MACE-MPA-0 (machine-learned potential) run on Pb2MnGa2O6 (R-3m, no. 166), at 5 GPa finished: V/N = 14.2 A^3/atom
r²SCAN run on Hg2Zn3Se2STe2 (P1), P1 order with 54% unlike pairs (remark: doubtful: it includes the strain energy of another functional's geometry) finished: E_f = -0.53 eV per atom
SevenNet-l3i5+D3(BJ) (machine-learned potential) run on La6IrO12 (R-3, no. 148), ε_biax = +1% in the (0001) plane finished: strain-induced change in total energy = 1.951 meV/atom, mean in-plane stress σ∥ (positive = tensile) = 1.934 GPa
rev-vdW-DF2 run on Hf2VS4Se2 (P3m1, no. 156), at the lattice parameters of Mo2VS4Se2 finished: density of states within about 0.2 eV of the Fermi energy = 0.290 states/eV per atom, spin polarization near the Fermi level = 15.12 %, largest single-site spin moment (m_max) = 0.712 Bohr magnetons
DD-r2SCANH run on Rb2NiH4 (I4/mmm) finished: theoretical energy gap = 4.67 eV
rigid-ion Morse (force field) run on SnO2 (Fd-3m, no. 227), -2.4% [110] uniaxial strain finished: V/N = 15.0 A^3/atom; vs lab value: unstrained SnO2 (P42/mnm): volume 11.97 Å³/atom (diffraction)
r²SCAN run on IrAuF6 (R-3, no. 148) finished: V/N = 13.8 A^3/atom
PET-OMat-S (machine-learned potential) run on Mg5TaO6 (C2/m, no. 12) finished: bulk modulus K = 139 GPa
r²SCAN run on Zn2GeVP4 (I-4) finished: E_f = -0.25 eV per atom
r²SCAN run on LuFeNS (P4/mmm, no. 123) (remark: not the ground state) finished: bulk modulus K = 125 GPa
r2SCAN+rVV10 run on thortveitite-type Mg2As2O7 finished: V/N = 11.7 A^3/atom; vs lab value: volume 11.77 Å³/atom (diffraction)
HSE run on Au3Ge (Pmmn) finished: theoretical energy gap = 0.00 eV
GGA-PBEsol run on Al5P2Bi3 (Imm2, no. 44) finished: density of states within about 0.2 eV of the Fermi energy = 0.036 states/eV per atom
HSE run on MoPd3 (R-3m, no. 166) finished: E_f = -0.05 eV per atom
vdW-DF-cx run on GeSeTe, two-dimensional structure, isotropic in-plane strain of -0.5% finished: density of states within about 0.2 eV of the Fermi energy = 0.672 states/eV per atom, strain-induced change in total energy = 0.547 meV/atom, mean normal membrane stress (tension positive) = -0.373 N/m
GGA-PBEsol run on Fe7Cr6 (R-3m, no. 166) (remark: doubtful) finished: total magnetic moment per atom = 0.24 μB per atom
PBE0@PBE run on LaSO (Cmce, no. 64), ε_biax = -2.4% in the (010) plane finished: theoretical smallest direct gap = 4.046 eV
GGA-PBEsol run on Pb3Hg3S2Te4 (P3m1) finished: V/N = 35.9 A^3/atom
rVV10 run on SnTiMoS6 (P3m1, no. 156), at the lattice parameters of SnZrMoS6 finished: density of states within about 0.2 eV of the Fermi energy = 0.322 states/eV per atom
MS2 run on Ta3Os (Pm-3n, no. 223), +1.5% [110] uniaxial strain finished: theoretical energy gap = 0.00 eV
HSE run on W2IrRh3Al2 (Amm2, no. 38) (remark: doubtful: it includes the strain energy of another functional's geometry) finished: energy per atom referenced to the I4mm atomic arrangement = 1.387 meV/atom
GGA-PBEsol run on Pb3ZnS4 (P-43m) finished: E_f = -0.36 eV per atom
r2SCAN+D3(BJ) run on C20F18 (C2, no. 5) finished: E_f = -0.92 eV per atom
r²SCAN run on ScRhPtSn (I-4m2, no. 119) finished: ⟨vF⟩ = 3.297 10⁵ m/s